First-principles data

When a neutral vacant phosphorus site in monoclinic In3 P1 Sb2 (space group Cm) (periodic cell with 30 atoms) is calculated with r2SCAN, the calculated occupied-unoccupied gap is 0.000 eV.
We ran vdW-DF-cx on the (110) surface of zinc-blende SiGe (space group F-43m) (9.8 Å film, hydrogen-capped) and found that its electron affinity (EA) is 3.38 eV.
When a neutral vacant platinum site in orthorhombic PtSi (space group Pnma) (Pt-rich limit, 32-atom supercell) is calculated with PET-MAD-S 1.6 (machine-learned potential), the formation energy is 2.00 eV.
We ran PBEsol on lead incorporated on the aluminum sublattice in hexagonal scandium aluminum arsenide ScAl₂As₃ (space group P6̄m2) (25% Pb doping) and found that its electronic DOS in a window of about ±0.4 eV centered on the Fermi energy is 0.397 states/eV per atom.
When cubic rubidium scandium thallium chloride Rb₂ScTlCl₆ (space group Fm3̄m) is calculated with B3LYP, the calculated band gap E_g is 4.76 eV.
When a hexagonal C1 Ca1 F1 K1 O3(112̄0) slab (space group P6̄m2) (10.3 Å thick film) is calculated with LDA, the ionization potential (IP) is 6.02 eV.
When the (010) surface of Zn2SiO4 (space group Pbam) (14.0 Å film) is calculated with PBE0, the ionization potential (IP) is 6.97 eV.
When trigonal C1 Si3 (space group P3m1) (with -0.5% equibiaxial strain applied parallel to (0001)) is calculated with GFN1-xTB (tight binding), the electronic DOS in a window of about ±0.4 eV centered on the Fermi energy is 0.356 states/eV per atom.
When a neutral vacant carbon site (site 5 of 5) in rhombohedral C5 Si4 Sn1 (space group R3m) (30-site supercell, all Δμ = 0 relative to the elemental phases) is calculated with vdW-DF2 (remark: doubtful: it includes the strain energy of another functional's geometry), the formation energy is -0.31 eV.
We ran r2SCAN on calcium incorporated on the lanthanum sublattice in orthorhombic lanthanum aluminum oxide LaAlO₃ (space group Imma) (12.5% Ca doping) and found that its lattice constant a is 5.340 Å, its lattice constant b is 7.562 Å, its c lattice constant is 5.354 Å, its avg. dopant–NN distance (12 neighbors) is 2.689 Å and its relative change in volume per atom is -0.633 %.
When monoclinic Ge1 Ni2 Si1 (space group P2₁/m) is calculated with optB88-vdW, the electronic DOS in a window of about ±0.4 eV centered on the Fermi energy is 0.322 states/eV per atom.
We ran HSE06@PBE on a neutral S interstitial in Cd5STe4 (space group Cm) (30-atom cell) and found that its calculated maximum gap around the Fermi energy is 1.372 eV and its calculated occupied-unoccupied gap is 1.372 eV.
When a sheet of Hf2SnSO5 is calculated with RPBE (remark: doubtful: it includes the strain energy of another functional's geometry), the mixing energy relative to isostructural Hf₂SnS₆ and Hf₂SnO₆ sheets is 42.91 meV per atom.
We ran PBE on monoclinic O2 Pb4 Se1 Te1 (space group P2/m) and found that its maximum phonon frequency at Γ (simulation cell) is 186.9 cm⁻¹.
When FeB-type HfSi is calculated with PBE, the calculated band gap E_g is 0.00 eV.
When trigonal B3 In1 Sc9 Sn2 (space group P3̄m1) is calculated with SevenNet-0 (machine-learned potential), the polycrystalline transverse sound velocity is 1.841 km/s and the Θ_D (elastic) is 227.3 K.
We ran PBE on Fe substituting for Ge in Zn2SiGeAs4 (space group I-4) (1 in 4) and found that its total spin magnetic moment of the cell is 3.999 μB and its largest atomic spin magnetic moment is 2.960 μB.
We ran GFN1-xTB (tight binding) on triclinic niobium selenide Nb₂Se₃ (space group P1̄) and found that its electronic DOS in a window of about ±0.4 eV centered on the Fermi energy is 1.284 states/eV per atom.
When orthorhombic cesium iodide CsI₃ (space group Pnma) is calculated with r2SCAN, the volume is 50.0 A^3/atom. As measured, it has a volume of 47.45 Å³/atom (diffraction).
When monoclinic Bi1 Ga2 In2 P3 (space group Cm) is calculated with MACE-MPA-0 (machine-learned potential), the formation energy per atom is -0.17 eV/atom.
When monoclinic Pd2 S1 Se3 (space group Pc) is calculated with rev-vdW-DF2, the lattice constant a is 5.863 Å, the c lattice constant is 5.770 Å and the conventional-cell β is 90.31 °.
We ran r2SCAN on gamma-CuI (remark: doubtful: it includes the strain energy of another functional's geometry) and found that its formation energy per atom is -0.32 eV/atom. As measured, it has a formation enthalpy of -16.4 kcal/mol (298 K).
When rhombohedral C2 Si1 Ti1 (space group R3m) is calculated with PBEsol, the calculated band gap E_g is 1.22 eV.
When a neutral As-on-Ga antisite (site 1 of 2) in Ga3AlN2As2 (space group Cmm2) (32-atom cell) is calculated with RPBE, the electronic DOS in a window of about ±0.4 eV centered on the Fermi energy is 0.080 states/eV per atom.